Calculated properties

* intermetallic NiFe (Pm$\bar{3}$m): revPBE net moment 1.76 μB/atom; vs observed: Fe0.5Ni0.5 (alloy, Fm-3m): saturation moment per atom 1.69 μB (experimental value quoted from Swartzendruber et al.)
* BiFeO$_{3}$ (bismuth iron oxide) (R3c), AFM, alternating (0001) planes: HSE06 net moment 0.00 μB/atom; vs observed: BiFeO3 (perovskite): saturation moment per atom 0.01 μB (in a saturating field, 5 K, weak ferromagnetism of canted antiferromagnet, epitaxial film, SQUID magnetometry)
* FeSO3F (P21/c): r2SCAN net moment 0.00 μB/atom
* intermetallic MnFePd$_{6}$ (Fm$\bar{3}$m): PW91 net moment 1.12 μB/atom
* HfMoZrWO$_{8}$ (P2): LDA net moment 0.22 μB/atom
* CuPbF6 (P-1): HSEsol net moment 0.12 μB/atom
* intermetallic Ca$_{3}$MgNi$_{14}$ (R3m): PBE net moment 0.26 μB/atom
* MnBi$_{2}$Se$_{2}$Te$_{2}$ (R3m), (0001) in-plane biaxial strain of +2%: PBE+D3(BJ) net moment 0.71 μB/atom
* intermetallic Fe$_{3}$Co$_{4}$Pt (Cmmm), uniaxial strain ∥ [001]: -2.4%: AM05 net moment 1.87 μB/atom
* intermetallic ReFePdNi$_{5}$ (P4/mmm): PBEsol net moment 0.57 μB/atom
* Fe$_{2}$Pb$_{2}$O$_{7}$ (iron lead oxide) (Ima2): PBE+U net moment 0.04 μB/atom
* NbCo3 (Pm-3m), on the lattice of NbRu3: SCAN net moment 0.54 μB/atom; vs observed: unstrained NbCo3 (C15, Fd-3m): saturation moment per atom 0.128 μB
* Cd$_{2}$MnO$_{4}$ (cadmium manganese oxide) (Fmmm), fixed Pb$_{2}$MnO$_{4}$ cell: PBEsol net moment 0.00 μB/atom
* RbKDy$_{2}$S$_{4}$ (rubidium potassium dysprosium sulfide) (C2/m), (001) in-plane biaxial strain of -2%: PBE net moment 1.25 μB/atom
* MnFeCo (I4mm), -1% uniaxial strain along [110]: BLYP (remark: doubtful) net moment 0.47 μB/atom
* BiCrO3 (R32), -2% uniaxial strain along [0001]: PBE0 net moment 0.60 μB/atom; vs observed: unstrained BiCrO3 (C2/c): saturation moment per atom 0.01 μB (in a saturating field, approximate weak net moment of antiferromagnet, below 120 K)